Simulation summary

Crystal, Symmetry, Case, experimental value, Method, Remark, Highest phonon wavenumber at q = 0 (without LO–TO splitting) [1/cm]
rock-salt TiN, Fm-3m, -2.4% uniaxial strain along [110], -, GGA-PBEsol, without LO-TO splitting, 565
trigonal NbTiCN, #156, -, -, GGA-PBEsol, without LO-TO splitting, 685
orthorhombic WMoIrCu, #25, -, -, r²SCAN, without LO-TO splitting, 243
tetragonal YNi2P2, #139, -, -, GGA-PBEsol, without LO-TO splitting, 406
CaF2-type cobalt disilicide, -, +2% uniaxial strain along [110], -, DFT-LDA, without LO-TO splitting, 355
tetragonal ordered Hf0.5Ti0.5C, #123, -, -, GGA-PBEsol, without LO-TO splitting, 653
zinc-blende ZnTe, -, -0.8% biaxial strain in the (001) plane, "unstrained ZnTe (zinc blende, F-43m): highest zone-centre phonon 177 cm⁻¹ (single crystal, 300 K, off-resonance Raman)", SevenNet-l3i5 (machine-learned potential), without LO-TO splitting, 171
chalcopyrite copper indium telluride, -, at 6 GPa, -, GGA-PBEsol, without LO-TO splitting, 224
cubic strontium fluoride, #225, at 6 GPa, "SrF2 (fluorite, Fm-3m) at ambient pressure: highest zone-centre phonon 383 cm⁻¹ (300 K)", GGA-PBE, without LO-TO splitting, 315
tetragonal TiWN, #109, -, -, PET-OMat-S (machine-learned potential), without LO-TO splitting, 628
B2 IrGa, -, on the lattice of IrAl, -, GGA-PBEsol, without LO-TO splitting, 195
hcp lutetium, -, +2% uniaxial strain along [0001], -, GGA-PBEsol, without LO-TO splitting, 117
rhombohedral potassium lanthanum sulfide (KLaS2), #166, -, -, GGA-PBEsol, without LO-TO splitting, 238
tetragonal NaZnGe, #129, -, -, PET-OMat-S (machine-learned potential), without LO-TO splitting, 182
tetragonal TiTaW2, #123, -, -, GGA-PBE, without LO-TO splitting, 258
cubic barium fluoride, -, +1.5% uniaxial strain along [110], "unstrained BaF2 (fluorite, Fm-3m): highest zone-centre phonon 240.9 cm⁻¹ (single crystal, 300 K, Raman spectroscopy)", GGA-PBEsol, without LO-TO splitting, 243